{"formula": "Cu4In3Bi", "sg": "Pmm2", "xc": "PBEsol", "atomic volume [Å³ per atom]": 18.8}
{"formula": "Ti3VO6", "sg": "R3", "xc": "SevenNet-l3i5 (machine-learned potential)", "atomic volume [Å³ per atom]": 10.6}
{"formula": "BaCrO4", "sg": "I41/amd", "xc": "PET-OMAD-S (machine-learned potential)", "atomic volume [Å³ per atom]": 17.5, "experiment": "BaCrO4 (Pnma): volume = 15.38 Å³/atom (diffraction)"}
{"formula": "Zr3As2", "sg": "Pnma", "xc": "PBEsol", "atomic volume [Å³ per atom]": 19.6}
{"formula": "Ca2SF2", "sg": "P-3m1", "xc": "PBEsol", "atomic volume [Å³ per atom]": 16.9}
{"formula": "ordered ZnS0.25Se0.75", "sg": "Cm", "xc": "PBEsol", "atomic volume [Å³ per atom]": 21.5}
{"formula": "VO2", "sg": "I4/m", "xc": "r2SCAN", "atomic volume [Å³ per atom]": 11.9, "experiment": "VO2 (P21/c): volume = 9.79 Å³/atom (diffraction)"}
{"formula": "Au4In2SnSb", "sg": "I4/mmm", "xc": "PBEsol", "atomic volume [Å³ per atom]": 22.4}